Computed values

Within r²SCAN, Fe₆SiB₂ [Immm, no. 71] is found to have a maximum local moment m_max of 2.53 μ_B, a saturation magnetisation μ_0M_s of 1.76 T, an absolute DOS spin polarization at EF of 39 % and an energy by which FM order is favored over the best competing order of 95 meV per magnetic atom. Within r²SCAN, Mg₂MnGa₃ [Cmcm, no. 63] is found to have a maximum local moment m_max of 3.18 μ_B, a saturation magnetisation μ_0M_s of 0.00 T, an absolute DOS spin polarization at EF of 0.00 % and an energy by which FM order is favored over the best competing order of -54 meV per magnetic atom. Within r2SCAN+rVV10, SrPaCl₆ [R3̄, no. 148] (remark: the magnetic order is undecided) is found to have a maximum local moment m_max of 0.93 μ_B, a saturation magnetisation μ_0M_s of 0.05 T and an energy by which FM order is favored over the best competing order of 0.0 meV per magnetic atom. Within r²SCAN, VCrGeC [P3̄m1, no. 164] is found to have a maximum local moment m_max of 2.01 μ_B, a saturation magnetisation μ_0M_s of 0.00 T, an absolute DOS spin polarization at EF of 0.00 % and an energy by which FM order is favored over the best competing order of -72 meV per magnetic atom. Sc₂Co [I4/mcm, no. 140] was studied in r²SCAN, where its maximum local moment m_max equals 0.87 μ_B, its saturation magnetisation μ_0M_s equals 0.00 T and its absolute DOS spin polarization at EF equals 0.00 %. Within r2SCAN+U, Li₄Fe₇O₁₂ [P2₁, no. 4] is found to have a maximum local moment m_max of 3.95 μ_B, a saturation magnetisation μ_0M_s of 0.00 T and an energy by which FM order is favored over the best competing order of -88 meV per magnetic atom. Co3Ga2Sb2 [Immm] was studied in r²SCAN (remark: the magnetic order is undecided), where its maximum local moment m_max equals 1.04 μ_B, its saturation magnetisation μ_0M_s equals 0.19 T, its absolute DOS spin polarization at EF equals 12 % and its energy by which FM order is favored over the best competing order equals 2 meV per magnetic atom. Within r²SCAN, Fe2CoAl [F-43m] is found to have a maximum local moment m_max of 2.77 μ_B, a saturation magnetisation μ_0M_s of 1.54 T, an absolute DOS spin polarization at EF of 56 % and an energy by which FM order is favored over the best competing order of 102 meV per magnetic atom. CoTaTe₂ [P2₁/c, no. 14] was studied in r2SCAN+rVV10, where its maximum local moment m_max equals 1.05 μ_B, its saturation magnetisation μ_0M_s equals 0.00 T, its absolute DOS spin polarization at EF equals 0.00 % and its energy by which FM order is favored over the best competing order equals -21 meV per magnetic atom. Within r²SCAN, CoSn₂ [I4/mcm, no. 140] is found to have a maximum local moment m_max of 0.59 μ_B, a saturation magnetisation μ_0M_s of 0.00 T, an absolute DOS spin polarization at EF of 0.00 % and an energy by which FM order is favored over the best competing order of -18 meV per magnetic atom. FeAlSi [I4mm, no. 107] was studied in r²SCAN (remark: the magnetic order is undecided), where its maximum local moment m_max equals 1.31 μ_B, its saturation magnetisation μ_0M_s equals 0.00 T, its absolute DOS spin polarization at EF equals 0.00 % and its energy by which FM order is favored over the best competing order equals -4 meV per magnetic atom. FeVMoO₇ [P1̄, no. 2] was studied in r2SCAN+U, where its maximum local moment m_max equals 4.01 μ_B, its saturation magnetisation μ_0M_s equals 0.00 T and its energy by which FM order is favored over the best competing order equals -5 meV per magnetic atom. In experiments on it, the ordered moment is 4 μB (for Fe, at 4 K, by neutron diffraction). Within HSE06, Li₃V₅O₈ [R3̄m, no. 166] is found to have a maximum local moment m_max of 2.09 μ_B, a saturation magnetisation μ_0M_s of 0.16 T and an energy by which FM order is favored over the best competing order of -125 meV per magnetic atom. Within r²SCAN, Mn₂SiB₂ [Cmmm, no. 65] is found to have a maximum local moment m_max of 2.34 μ_B, a saturation magnetisation μ_0M_s of 0.00 T, an absolute DOS spin polarization at EF of 0.00 % and an energy by which FM order is favored over the best competing order of -185 meV per magnetic atom. Within HSE06, CoTeO₃ [Pnma, no. 62] is found to have a maximum local moment m_max of 2.63 μ_B, a saturation magnetisation μ_0M_s of 0.00 T and an energy by which FM order is favored over the best competing order of -10 meV per magnetic atom. Within r²SCAN, Ni₉O₁₀ [P1̄, no. 2] is found to have a maximum local moment m_max of 1.58 μ_B, a saturation magnetisation μ_0M_s of 0.00 T and an energy by which FM order is favored over the best competing order of -120 meV per magnetic atom.